CdPbS₂ (P4/mmm) (under 6 GPa pressure) was studied in DFT-PBE, where its frequency of the lowest Γ-point optical mode (negative values denote imaginary frequencies) equals 44.52 1/cm.
In experiments on unstrained Al2O3 (R-3c), the band gap is 9.6 eV (XPS valence edge plus core-level electron energy loss onset). Within GW (G0W0 from PBE), Al₂O₃ (R3m) (+1.6% axial strain in the [0001] direction) is found to have a calculated band gap of 6.3 eV.
Al₃PAs₂ (P3m1) was studied in DFT-PBEsol, where its single-crystal elastic constant C13 equals 39.90 GPa, its single-crystal elastic constant C33 equals 148.5 GPa, its single-crystal elastic constant C44 equals 36.79 GPa, its Poisson's ratio (Hill) equals 0.268, its empirically predicted hardness H_V equals 6.297 GPa and its polycrystalline P-wave velocity equals 6.370 km s⁻¹.
Within DFT-PBEsol, HoAs (Fm3̄m) (biaxially strained by -3% in the (110) plane) (remark: not the ground state; doubtful: the cells may be in different spin or electronic states, so their differences needn't come from the stated change) is found to have a net magnetization of 1.9 μB/atom.
HfTiTa2Si4 (Pmm2) was studied in DFT-PBE, where its calculated band gap equals 0.0 eV.
NaMnVF₆ (P4₂nm) was studied in MACE-MPA-0 (machine-learned potential), where its single-crystal elastic constant C44 equals 24.25 GPa, its Poisson's ratio (Hill) equals 0.319, its polycrystalline P-wave velocity equals 5.637 km s⁻¹, its aggregate shear-wave velocity V_S equals 2.906 km s⁻¹ and its elastic-constant Debye temperature T_D equals 404.4 K.
Within CHGNet 0.3.0+D3(BJ) (machine-learned potential), demicheleite-(Cl) (BiSCl) (-3% axial strain in the [010] direction) (remark: doubtful: it relaxed to a cell whose proportions differ from the given one's by over 8%) is found to have a strain energy of 1.476 meV/atom and a uniaxial normal stress (compression negative) of -0.726 GPa.
In experiments on unstrained C (Fd-3m), the volume is 5.67 Å³/atom (313 K, diffraction). Within rev-vdW-DF2, C (R-3m) (-1.6% biaxial strain in the (0001) plane) is found to have an average volume per atom of 9 Å^3/atom.
Within DFT-r2SCAN, BaAg2Se2 (I4/mmm) (remark: without LO-TO splitting) is found to have a highest Γ-point phonon frequency of 166 1/cm.
Within DFT-r2SCAN, SnWO5 (Pmm2) (at 8 GPa) is found to have an average volume per atom of 13 Å^3/atom.
CrMoB₈ (C2/m) was studied in DFT-PBEsol, where its crystal density equals 4.959 g/cc, its average nearest-neighbour interatomic distance equals 1.825 Å, its unit-cell edge length a equals 7.425 Å, its unit-cell edge length b equals 2.889 Å, its cell parameter along the c axis equals 7.401 Å and its conventional unit-cell parameter β equals 98.49 deg.
Within PET-MAD-S 1.6 (machine-learned potential), MoPdGe (P4/nmm) (remark: without LO-TO splitting) is found to have a highest Γ-point phonon frequency of 235 1/cm.
NaNbN2 (R-3m) was studied in DFT-r2SCAN, where its average volume per atom equals 12 Å^3/atom.
In experiments on HgCr2S4 (Fd-3m), the saturation moment per atom is 0.78 μB (spinel, in a saturating field, metamagnetic, spiral order in zero field). spinel HgCr₂S₄ was studied in DFT-r2SCAN, where its net magnetization equals 0.9 μB/atom.
Within DFT-PBEsol, BiAsPI (P3m1) (under 1 GPa pressure) is found to have a unit-cell edge length a of 3.811 Å, a cell parameter along the c axis of 24.42 Å, a crystal density of 7.166 g/cc, an average nearest-neighbour interatomic distance of 2.808 Å, a shortest I–X distance (X in the first shell) of 3.142 Å and a longest I–neighbour distance in the first coordination sphere of 3.811 Å.
Within DFT-PBEsol, Ba2PbSnO6 (P4/mmm) (+1.5% uniaxial strain along [100], other dimensions held) is found to have an average nearest-neighbour interatomic distance of 2.262 Å, a shortest O–X distance (X in the first shell) of 2.069 Å and a longest O–neighbour distance in the first coordination sphere of 2.176 Å.
Within DFT-r2SCAN, Ca₃SnO (Pm3̄m) (with the lattice vectors of Sr₃SnO) is found to have an isotropic shear modulus μ (Hill approximation) of 30.52 GPa, a modulus of elasticity (Hill average) of 63.72 GPa, a single-crystal elastic constant C11 of 52.80 GPa, a single-crystal elastic constant C12 of 8.54 GPa and a single-crystal elastic constant C44 of 37.85 GPa.
Within RPBE, cubic CaHfO₃ (under 1.5 GPa pressure) is found to have a calculated lowest direct bandgap of 4.204 eV.
Be3ZnS3Se (R3m) was studied in DFT-PBEsol (remark: without LO-TO splitting), where its highest Γ-point phonon frequency equals 615 1/cm.
Within MACE-MPA-0 (machine-learned potential), SnGe₄Si (P3m1) is found to have an average volume per atom of 25 Å^3/atom.
Within DFT-PBEsol, TaVO₄ (P4̄2₁m) (remark: doubtful) is found to have a largest on-site spin moment of 1.726 μB.
WNi₂ (I4/mmm) was studied in rSCAN, where its electronic density of states near the Fermi level (within about 0.2 eV) equals 0.589 states/eV per atom and its average electron speed at the Fermi level equals 1.821 10⁵ m/s.
Within revPBE+D3(BJ), B₂Al₂P₃As (Amm2) is found to have a hole conductivity effective mass (directional harmonic mean) of 0.292 mₑ.
In5AlP3As3 (P3m1) was studied in DFT-PBEsol, where its average volume per atom equals 26 Å^3/atom.